First-principles data

Nb2CuCS2 in P3m1; HSE06; volume: 14.6 Å³/atom
MgZnGeO4 in Cmc21; MS1; volume: 9.7 Å³/atom
Ag2HgSiS2Se2 in Fmm2; PBEsol; volume: 23.4 Å³/atom
BaCa in Pm-3m; PBEsol; volume: 49.5 Å³/atom
AgBS2 in C2/m; r2SCAN; volume: 18.0 Å³/atom
HgPb2I4 in C2/m; PBEsol; volume: 46.9 Å³/atom
MgCd2S2Te in P3m1; HISS; volume: 27.3 Å³/atom
β-SeO2 in Pmc21; r²SCAN+rVV10; volume: 13.8 Å³/atom; vs observed: SeO2 (P42/mbc): volume 14.75 Å³/atom (286 K, diffraction)
OsSi4P4 in P1, uniaxial strain ∥ [010]: -1.5%; r2SCAN; volume: 16.7 Å³/atom
LaFe2Si2 in I4/mmm; TM; volume: 15.8 Å³/atom
HfW in Fd-3m; PBEsol; volume: 17.7 Å³/atom
TiNb3C2N2 in P4/mmm; PET-OMat-S (machine-learned potential); volume: 10.9 Å³/atom
In4NAs3 in Amm2; MACE-MPA-0 (machine-learned potential); volume: 25.6 Å³/atom
TeBr3 in Cm; HSE06+D3; volume: 36.8 Å³/atom
Hf2ZrTi6CN2 in Cm; r2SCAN; volume: 15.2 Å³/atom
W8Pd in I4/mmm; HSE06; volume: 15.8 Å³/atom
stannite Cu2CdGeSe4 in I-42m; HSE12s; volume: 23.5 Å³/atom
MgCd5S2Te4 in P3m1; SOGGA; volume: 30.3 Å³/atom
Co2NiCdN in P4/mmm; r2SCAN; volume: 11.2 Å³/atom
La4Se3SF4 in Fmm2; r2SCAN; volume: 21.0 Å³/atom
zinc sulfide in P63mc, at 2.5 GPa; r2SCAN; volume: 19.0 Å³/atom; vs observed: ZnS (10-layer polytype, P63mc) at ambient pressure: volume 19.76 Å³/atom (diffraction)
Co2FeAl in Fm-3m, uniaxial strain ∥ [111]: +1.5%; PBEsol; volume: 11.2 Å³/atom
ScAgTe2 in P-4m2; r²SCAN+D3(BJ); volume: 31.0 Å³/atom
Pb4SnTe5 in R-3m, -3% (0001) biaxial strain; MACE-MPA-0 (machine-learned potential); volume: 33.9 Å³/atom